compound & space group & case & functional & remark & result & measured \\
\hline
intermetallic Mn$_2$OsSn & F$\bar{4}$3m & in the unit cell of Mn$_2$FeSn & HSE06 & - & calculated energy gap 0.00 eV & - \\
ordered Zn$_{0.4}$Mg$_{0.6}$Te & I$\bar{4}$m2 & - & HSE06 & - & calculated energy gap 2.62 eV & - \\
HfNb$_2$C$_2$N & P3m1 & - & r²SCAN-L & - & DOS near E$_F$ (about ±0.2 eV) 0.318 states/eV per atom & - \\
ordered Ta$_5$Mo$_{0.5}$W$_{0.5}$ & C2/m & +1.5% biaxial (001) strain at constant perpendicular cell length & PET-MAD-S 1.6 (machine-learned potential) & without LO-TO splitting & ω$_{max}$(Γ) 180 cm⁻¹ & - \\
HfAuZn2 & F-43m & - & vdW-DF3-opt2 & without LO-TO splitting & ω$_{max}$(Γ) 161 cm⁻¹ & - \\
ordered Zn$_{0.5}$Hg$_{0.5}$Se & P$\bar{4}$m2 & - & r2SCAN & - & density 6.776 g/cm³; mean nearest-neighbor separation 2.520 angstrom; mean Zn–neighbor distance (4 nearest neighbors) 2.472 angstrom; mean Hg–neighbor distance (4 nearest neighbors) 2.665 angstrom & - \\
Ba2Cu2MnO2Se2 & I4/mmm & - & LDA & doubtful: it includes the strain energy of another functional's geometry & formation energy from the elements -1.49 eV atom⁻¹ & - \\
intermetallic Sr$_3$In & P4/mmm & - & PBEsol & without LO-TO splitting & ω$_{max}$(Γ) 102 cm⁻¹ & - \\
ScZrN (scandium zirconium nitride) & P$\bar{6}$m2 & - & rev-vdW-DF2 & - & calculated energy gap 0.00 eV & - \\
3R-WS$_2$ & R3m & under 0.5 GPa pressure & PET-OMat-S+D3(BJ) (machine-learned potential) & - & directionally averaged lattice thermal conductivity κ$_L$ at 300 K 126.6 W/mK; lattice contribution to the thermal conductivity normal to the c axis at 300 K 188.3 W/mK; lattice thermal conductivity κ$_L$ along c at 300 K 3.092 W/mK; isotropic average of the lattice thermal conductivity tensor at 300 K in the absence of isotopic disorder 173.9 W/mK & WS2 (P63/mmc) at ambient pressure: thermal conductivity = 53 W/(m K) (bilayer), thermal conductivity = 124 W/(m K) (in the basal plane, 295 K), thermal conductivity = 2.9 W/(m K) (along c, 295 K, frequency-domain thermoreflectance) \\
Ca2Sc3GaTe8 & Pm & - & HLE17 & - & reciprocal of the direction-averaged inverse hole effective mass 0.685 m0 & - \\
FeO$_4$ (iron oxide) & I$\bar{4}$2m & under 6 GPa pressure & N12 & - & calculated smallest valence-to-conduction band gap at the same k-point 0.768 eV & - \\
ordered GaP$_{0.25}$As$_{0.5}$Sb$_{0.25}$ & P$\bar{4}$2m & - & GFN1-xTB (tight binding) & - & C44 34.63 GPa; Poisson's ratio (Voigt–Reuss–Hill average) 0.297; empirically estimated Vickers hardness 4.217 GPa; polycrystalline longitudinal elastic wave velocity v$_l$ 4.463 km s⁻¹; polycrystalline shear wave velocity 2.396 km s⁻¹; Debye temperature from elastic constants 273.1 K & - \\
WMo3Se8 & P-6m2 & +0.75% uniaxial strain along [11-20] & GFN1-xTB (tight binding) & doubtful: it relaxed to a cell whose proportions differ from the given one's by over 8% & energy difference ΔE with respect to the unstrained lattice 0.444 meV per atom; tension-positive uniaxial stress 0.959 GPa & - \\
MgHg2S3 & Cmc21 & - & PBEsol & - & formation energy from the elements -0.60 eV atom⁻¹ & - \\
ordered Ba$_{1.5}$Sr$_{0.5}$HfSe$_{0.5}$S$_{3.5}$ & P1 & - & r2SCAN & - & ε(0) 9.6 & - \\
Ca3MgO4 & Cmmm & - & LDA & - & direction-averaged optical dielectric constant 3.790; directionally averaged long-wavelength refractive index 1.947 & - \\
K2Li4BiSb & Pmm2 & -2.25% uniaxial strain along [001] & PBEsol & without LO-TO splitting & ω$_{max}$(Γ) 385 cm⁻¹ & - \\
Ge3C & R3m & - & PBEsol & - & (ρλ)_c 113.6 10⁻¹⁶ Ω m²; Poisson's ratio (Voigt–Reuss–Hill average) 0.270; empirically estimated Vickers hardness 7.462 GPa; polycrystalline longitudinal elastic wave velocity v$_l$ 5.297 km s⁻¹; polycrystalline shear wave velocity 2.975 km s⁻¹; Debye temperature from elastic constants 382.6 K & - \\
NaTlCdTe$_2$ (sodium thallium cadmium telluride) & C2/m & - & PET-OMAD-S (machine-learned potential) & - & K$_0$ 22 GPa & - \\
MnRe$_3$Ga$_4$Si$_4$ (manganese rhenium gallium silicide) & I4mm & -1.5% uniaxial deformation along [110] & revPBE0 & - & calculated energy gap 1.59 eV & - \\
Cs$_2$KCo$_3$Se$_6$ (cesium potassium cobalt selenide) & C2/m & (100) plane strained biaxially by +2.4% & evGW0@r²SCAN & - & calculated smallest valence-to-conduction band gap at the same k-point 1.735 eV & - \\
Ga$_3$AlN$_3$P & P3m1 & - & HSE06 & - & C33 327.1 GPa; C44 69.50 GPa; Poisson's ratio (Voigt–Reuss–Hill average) 0.274; empirically estimated Vickers hardness 12.13 GPa; polycrystalline longitudinal elastic wave velocity v$_l$ 7.292 km s⁻¹; polycrystalline shear wave velocity 4.069 km s⁻¹ & - \\
Ca$_2$AuB (calcium gold boride) & R3m & - & PBEsol & - & volume per atom 24.6 Å³/atom & - \\